First-principles data

MACE-MPA-0+D3(BJ) (machine-learned potential) gives Hf2SiN4 (I-42d, tetragonal) a mean atomic volume of 12.1 Å3/atom. r2SCAN+D3(BJ) predicts that ordered AlP0.5As0.5 (P-4m2, tetragonal) has a formation energy of -0.66 eV/atom. LDA gives a sheet of WMoTe4 a conduction band minimum below the vacuum level of 3.85 eV. r2SCAN predicts that CoAl2O4 (Fd-3m) (remark: not the ground state; doubtful) has a calculated bandgap energy of 2.08 eV. In the lab, CoAl2O4 (Fd-3m) shows a band gap of 3.9 eV (powder, nanostructure, diffuse reflectance). GFN1-xTB (tight binding) gives SiGe (C2/m) (+1.5% biaxial strain in the (100) plane) (remark: doubtful: the gap is so narrow that the bands may be inverted) an average electron effective mass of 0.32 m₀. PET-MAD-S 1.6 (machine-learned potential) predicts that ordered Sc0.5Al0.5N (P-4m2, tetragonal) has a bulk elastic modulus of 167 GPa. PBE gives PtNi2RuAl2 (P4mm, tetragonal) a formation energy of -0.42 eV/atom. r2SCAN predicts that LiLaTi2O6 (I-42m, tetragonal) (pressurized to 3 GPa) (remark: doubtful) has a directional harmonic mean hole mass ⟨1/mh*⟩⁻¹ of 2.341 m₀. PET-OMat-S (machine-learned potential) gives Sb2AlAs3 (I-4m2, tetragonal) (remark: without LO-TO splitting) a highest optical phonon frequency at Γ of 316 cm⁻¹. PET-OMAD-S (machine-learned potential) gives cubic Rb3Bi (-0.8% strain applied along the [110] axis) an elastic strain energy of -0.438 meV per atom and a stress along the uniaxial loading direction (positive for tension) of 0.066 GPa. PET-OMat-S (machine-learned potential) predicts that SnOS (P4/nmm, tetragonal) (remark: without LO-TO splitting) has a highest optical phonon frequency at Γ of 590 cm⁻¹. PBE predicts that CoCuAl2 (R3m, rhombohedral) ((10-10)-plane biaxial strain: +3%) has a lattice parameter c of 25.44 Å, a ρ_calc of 5.290 g/cm³, an average nearest-neighbor distance of 2.527 Å, a shortest Al nearest-neighbour distance of 2.461 Å, a maximum first-shell bond length around aluminum of 2.951 Å and an out-of-plane strain ε⊥ for the (10-10) orientation of -2.991 %. PBE predicts that B4PAs2Sb (Pmm2, orthorhombic) (remark: without LO-TO splitting) has a highest optical phonon frequency at Γ of 738 cm⁻¹. PBE+D3(BJ) gives zinc blende InP a Δn (ne − no) of 0.000. PBE predicts that ordered Ge0.25Si0.75O2 (Pmmm, orthorhombic) (-1.5% strain applied along the [001] axis) has a mean atomic volume of 8.5 Å3/atom. r2SCAN gives ordered InP0.2As0.8 (I-4m2, tetragonal) (-1.5% strain applied along the [110] axis) a cell length a of 4.274 Å, a lattice parameter c of 30.45 Å, a ρ_calc of 5.403 g/cm³, an average nearest-neighbor distance of 2.618 Å, a shortest As nearest-neighbour distance of 2.635 Å and a maximum first-shell bond length around arsenic of 2.636 Å. LAK predicts that Ti2TaNbAl12 (Pmmm) (remark: doubtful: it includes the strain energy of another functional's geometry) has a formation energy of -0.43 eV/atom. PBE+D4 predicts that NaAgO (I4/mmm) has a directional harmonic mean hole mass ⟨1/mh*⟩⁻¹ of 2.865 m₀. PBEsol gives In5GaP6 (P-4m2) (+1% uniaxial strain along [001]) an elastic strain energy of 0.391 meV per atom and a stress along the uniaxial loading direction (positive for tension) of 0.605 GPa. PBEsol predicts that PdCoNi6 (R-3m) (at 10 GPa) has a density of states within about 0.2 eV of the Fermi energy of 1.507 states/eV per atom, a spin polarisation in the vicinity of the Fermi level of -61.90 % and a largest local spin magnetic moment μ_spin of 1.843 μB. PBE gives ZnSO4 (I-4, tetragonal) an average electron effective mass of 0.59 m₀. PBEsol gives SnCd2Se2Te (P3m1, trigonal) (pressurized to 4.5 GPa) a mean atomic volume of 23.5 Å3/atom. rVV10 predicts that WSnSe2Te2 (P3m1) has a density of states within about 0.2 eV of the Fermi energy of 0.375 states/eV per atom. PET-OMAD-S (machine-learned potential) predicts that AgCu5Sn2 (Pm, monoclinic) (remark: without LO-TO splitting) has a highest optical phonon frequency at Γ of 205 cm⁻¹.